We ran r2SCAN-L on Ta5Al [Cmmm] (+2.25% uniaxial strain along [010], other dimensions held) and found that its near-Fermi-level density of states (DOS, window half-width ≈ 0.2 eV) is 1.014 states/eV per atom.

We ran SevenNet-0 (machine-learned potential) on hexagonal VNbK₂S₄ [P6̄m2, hexagonal] and found that its formation energy is -1.05 eV per atom.

We ran DFT-r2SCAN on monoclinic Cu₂AgAsSO₃ [Cm, monoclinic] and found that its density is 5.719 g/cc, its average nearest-neighbour interatomic distance is 1.952 angstrom, its lattice parameter a is 7.283 angstrom, its lattice parameter b is 7.507 angstrom, its c lattice constant is 5.258 angstrom and its interaxial angle β in the conventional cell is 128.0 °.

We ran DFT-HSE06 on tetragonal MnCaSb₂ [P4/nmm, tetragonal] (+3% (001) biaxial strain, out-of-plane dimension fixed) (remark: doubtful: so small a gap may close between the k-points) and found that its calculated band gap E_g is 0.02 eV.

We ran DFT-HSE06 on Ag4TiGeSe2Te4 [Cm] (on the lattice of Ag4SiGeSe2Te4) and found that its calculated band gap E_g is 0.68 eV.

When α-PbO₂ [Pbcn, orthorhombic] (under 6 GPa) is calculated with PET-OMat-S (machine-learned potential), the V/N is 13.6 Å3/atom. When PbO2 (Pbcn) at ambient pressure is measured, the volume is 13.49 Å³/atom (diffraction).

When tetragonal Ag₃Cr [I4/mmm, tetragonal] is calculated with DFT-HSE06, the V/N is 17.6 Å3/atom.

We ran LDA (VWN) on rhombohedral Sc₂STe₂ [R3̄m, rhombohedral] and found that its near-Fermi-level density of states (DOS, window half-width ≈ 0.2 eV) is 0.134 states/eV per atom.

When hexagonal NaCs₂P [P6₃/mmc, hexagonal] is calculated with B1WC, the calculated band gap E_g is 1.25 eV.

When tetragonal Pt₄Zr₃Sb₄ [I4̄2m, tetragonal] is calculated with HISS, the electron effective mass m* is 1.16 mₑ.

When tetragonal AlIrNbLi [P4̄2m, tetragonal] is calculated with DFT-PBEsol, the B_0 is 169 GPa.

We ran r2SCANh on rhombohedral ZrPbO₃ [R3̄c, rhombohedral] (lattice fixed to that of CaZrO₃) and found that its calculated direct band gap is 4.026 eV.

We ran DFT-r2SCAN on monoclinic Sn₂Cd₃Se₂Te₃ [C2/m, monoclinic] ((001) biaxial strain, ε = -1.5%) and found that its near-Fermi-level density of states (DOS, window half-width ≈ 0.2 eV) is 0.091 states/eV per atom, its ΔE vs. the undeformed cell is 3.226 meV atom⁻¹ and its half-trace of the in-plane stress tensor (compression negative) is -1.256 GPa.

When orthorhombic AuPt₂Ni₂Sc [Imm2, orthorhombic] is calculated with DFT-r2SCAN, the V/N is 14.9 Å3/atom.

When rhombohedral CrW₄NbTiTa [R3̄m, rhombohedral] (R3̄m chemical order, 100% hetero-pairs) is calculated with AM05 (remark: doubtful: it includes the strain energy of another functional's geometry), the formation energy is 0.02 eV per atom.

When trigonal Pb₃Cl₂Br₄ [P3̄m1, trigonal] (lattice fixed to that of Sn₃Cl₂Br₄) is calculated with rev-vdW-DF2, the strong optical absorption onset E_onset at 10 μm⁻¹ is 3.521 eV, the reflectance (589 nm) is 18.97 %, the optical constant n at 589 nm is 2.543, the 589 nm extinction coefficient is 0.000, the optical constant n at 193 nm is 1.005 and the 193 nm extinction coefficient is 2.093.